First-principles data

LDA predicts that Ni3Hg2Ga (space group P4/mmm) (-0.75% uniaxial strain along [110]) has a mean density of states in a window of roughly ±0.2 eV centred on EF of 0.566 states/eV per atom.
PBEsol predicts that PtRu2 (space group P-3m1) has a calculated density of 15.79 g cm⁻³, a mean NN distance of 2.610 Å, a unit-cell parameter a of 2.695 Å, a unit-cell edge length c of 6.642 Å and an average nearest-neighbor distance at the 12-coordinate Ru site of 2.684 Å.
CHGNet 0.3.0 (machine-learned potential) predicts that Ga2AlAs3 (space group Imm2) ((001) biaxial strain, ε = +1.6%) has an atomic volume of 24 Å3/atom.
PBE gives Zr3N2O3 (space group Cmcm) ((001) biaxial strain, ε = -1.2%) an atomic volume of 14 Å3/atom.
PBE predicts that ordered Sc0.5In0.5N (space group C2/m) ((001) biaxial strain, ε = +0.8%) has a distance from Sc to its farthest first-shell neighbor of 2.319 Å and a strain perpendicular to the (001) plane of -0.628 %.
WC predicts that VWB4 (space group P-6m2) (remark: doubtful: it includes the strain energy of another functional's geometry) has a formation enthalpy of -0.5 eV/atom.
PBEsol predicts that a two-dimensional (2D) nanosheet of tungsten dioxide has a mean NN distance of 2.032 Å, a thickness d from the bottommost to the topmost atom of 2.451 Å, a unit-cell parameter a of 2.807 Å and an average nearest-neighbor distance at the 3-coordinate O site of 2.032 Å.
CHGNet 0.3.0 (machine-learned potential) gives scandium arsenate (space group I-4) (remark: without LO-TO splitting) a highest Γ-point phonon frequency of 912 1/cm.
PET-MAD-S 1.6 (machine-learned potential) gives TiNbAlC (space group P-6m2) a Hill shear modulus of 120.2 GPa, a VRH Young's modulus of 286.9 GPa, an elastic stiffness coefficient c11 of 312.9 GPa, an elastic stiffness coefficient c12 of 66.16 GPa, an elastic stiffness coefficient c13 of 96.07 GPa and an elastic stiffness coefficient c33 of 261.0 GPa.
rev-vdW-DF2 predicts that a two-dimensional (2D) nanosheet of CdSiS3 has a formation enthalpy of -0.3 eV/atom.
PBEsol predicts that Fe4PtNi3 (space group C2/m) (+1% biaxial strain in the (001) plane) has a unit-cell parameter a of 8.905 Å, a lattice parameter b of 5.103 Å, a unit-cell edge length c of 4.377 Å, a calculated density of 10.59 g cm⁻³, a mean NN distance of 2.494 Å and a shortest center-to-vertex distance in the Pt coordination polyhedron of 2.552 Å.
rigid-ion Morse (force field) predicts that Zn2SnSiO6 (space group R3) ((0001) biaxial strain, ε = -1.2%) has a total energy per atom referenced to zero strain of 4.019 meV atom⁻¹ and an average in-plane stress (tensile positive) of -5.402 GPa.
PBE predicts that CsTlPb2F6 (space group R3) ((0001) biaxial strain, ε = -1%) has a unit-cell parameter a of 6.829 Å, a unit-cell edge length c of 16.66 Å, a calculated density of 6.411 g cm⁻³, a mean NN distance of 2.517 Å, a shortest center-to-vertex distance in the Cs coordination polyhedron of 3.027 Å and a distance from Cs to its farthest first-shell neighbor of 3.211 Å.
vdW-DF gives In2GaAlP4 (space group Fmm2) an atomic volume of 25 Å3/atom.
When unstrained SiO2 (P41212) is measured, the highest zone-centre phonon is 1196 cm⁻¹ (powder, infrared spectroscopy). SevenNet-0 (machine-learned potential) predicts that low cristobalite (silica) (uniaxial strain ∥ [001]: -1.5%) (remark: without LO-TO splitting) has a highest Γ-point phonon frequency of 1161 1/cm.
BLYP predicts that ZrHfSiGe (space group Pmm2) has a mean density of states in a window of roughly ±0.2 eV centred on EF of 0.378 states/eV per atom.
PET-OMat-S (machine-learned potential) predicts that PbBiSbTe4 (space group I-4m2) (at 2 GPa) has an atomic volume of 35 Å3/atom.
PBE gives ordered In0.5Ga0.5Sb (space group P3m1) a lowest optical phonon frequency at Γ (imaginary shown as negative) of 59.55 1/cm.
In the lab, ZrRu (Pm-3m) shows a melting point of 2130 °C, or 2403 K. PBEsol gives B2 ZrRu (space group Pm-3m) a mean density of states in a window of roughly ±0.2 eV centred on EF of 0.298 states/eV per atom and a melting temperature of 2304 K.
WC predicts that Tl3AsS3 (space group R3m) has a directionally averaged hole effective mass (harmonic mean) of 0.351 mₑ.
PBEsol predicts that C11b Hf2Cu ((001)-plane biaxial strain: +1.6%, cell clamped out of plane) (remark: without LO-TO splitting) has a highest Γ-point phonon frequency of 155 1/cm.
PBEsol predicts that Mn3Co3Ni2 (space group P4mm) (remark: doubtful) has a formation enthalpy of 0.0 eV/atom.
PBEsol gives SrAl2ZrO6 (space group P4/mmm) (at 2 GPa) a me* of 0.59 mₑ.
Experiment gives BiFeO3 (R3c) at ambient pressure a volume of 12.36 Å³/atom (296 K, diffraction). PET-OMat-S (machine-learned potential) gives bismuth ferrite (space group R3m) (pressure: 16 GPa) an atomic volume of 11 Å3/atom.